AlB2-type TaB2 (P6/mmm, #191), -1% [11-20] uniaxial strain by rMS-RPBEl => mean atomic volume 9 Å³/atom; vs experiment: unstrained TaB2 (P6/mmm): volume 8.81 Å³/atom (diffraction)
CsAgF5 (C2/m) by GGA-PBEsol => mean atomic volume 18 Å³/atom
Heusler ScCu2In (Fm-3m), +1% biaxial strain in the (001) plane by LDA => mean density of states in a window of roughly ±0.2 eV centred on E_F 0.353 states/eV per atom, average electron speed at the Fermi level 5.945 10⁵ m/s, strain energy 1.462 meV atom⁻¹, average in-plane stress (σ_xx + σ_yy)/2 (tensile > 0) 1.344 GPa
Zr2ScMg (P4mm, #99) by MACE-MPA-0 (machine-learned potential) => bulk modulus B 59 GPa
SrBaTe2 (R-3m, #166), +1.5% [11-20] uniaxial strain by RS-DDH => calculated energy band gap 2.7 eV
Al4RuAgCo4 (P2/m, #10) by GGA-PBEsol => mean density of states in a window of roughly ±0.4 eV centred on E_F 0.889 states/eV per atom, spin polarisation near the Fermi level -39.53 %, VRH shear modulus G 61.36 GPa, aggregate Young's modulus Y (VRH) 163.6 GPa, highest Γ-point phonon frequency of the simulation cell 403.1 cm^-1, largest local spin magnetic moment μ_spin 1.385 μ_B
ReSeTe (Pm, #6) by HSE06+D3(BJ) (remark: without LO-TO splitting) => top zone-centre optical mode 276 cm^-1
Hg4Be2Te5Se (Cm, #8) by r²SCAN => mean atomic volume 29 Å³/atom